Computed values

Ti₃SnO₈ (space group P2); r²SCAN; average volume per atom 10.7 A^3/atom
BaOsFeO₆ (space group P-31m); GGA-PBEsol; average volume per atom 14.2 A^3/atom
SnGe₃S₄ (space group Pmmm); SevenNet-l3i5 (machine-learned potential); average volume per atom 21.5 A^3/atom
LuAgSSe (space group C2/m); r²SCAN; average volume per atom 24.1 A^3/atom
Pt₂Pd₂Co₅ (space group C2/m); EAM (force field); average volume per atom 12.8 A^3/atom
CsCl-type NpAs (space group Pm-3m); PET-OMat-S (machine-learned potential); average volume per atom 21.5 A^3/atom; vs expt.: NpAs (Fm-3m): volume 24.67 Å³/atom (diffraction)
K2HgSiTe4 (space group I-42m); GGA-PBEsol; average volume per atom 32.1 A^3/atom
Gd₂Zn₂In (space group P4/mbm); r²SCAN; average volume per atom 23.0 A^3/atom